Computed values

Q: What does DFT (PBE) give for CdCu3S2Se2 in P3m1 (at 8 GPa)?
A: The bulk modulus B is 101 GPa.

Q: What does PET-MAD-S 1.6 (machine-learned potential) give for In2AlAs2Sb in P3m1?
A: The bulk modulus B is 54 GPa.

Task: estimate the PET-OMat-S (machine-learned potential) result for W3TiSi8 in Immm.
Answer: bulk modulus B 195 GPa

Q: What does PET-OMat-S (machine-learned potential) give for LiCdBi in F-43m?
A: The bulk modulus B is 38 GPa.

Task: estimate the BKS (force field) result for SiO2 in P6222.
Answer: bulk modulus B 173 GPa
As measured, it has a bulk modulus of 54 GPa (high quartz, high-temperature phase).

Q: What does DFT (PBE) give for NbAs in I41md (on the lattice of NbP)?
A: The bulk modulus B is 253 GPa.
Measurements on NbAs (tetragonal, I41md) find a bulk modulus of 180 GPa (high-pressure XRD).

Task: estimate the DFT (PBE) result for HfN in Fm-3m (on the lattice of TiN).
Answer: bulk modulus B 588 GPa
When unstrained HfN (rock salt, Fm-3m) is measured, the bulk modulus is 306 GPa.

Q: What does MACE-MPA-0 (machine-learned potential) give for PtNi3GeSi3 in Pm?
A: The bulk modulus B is 157 GPa.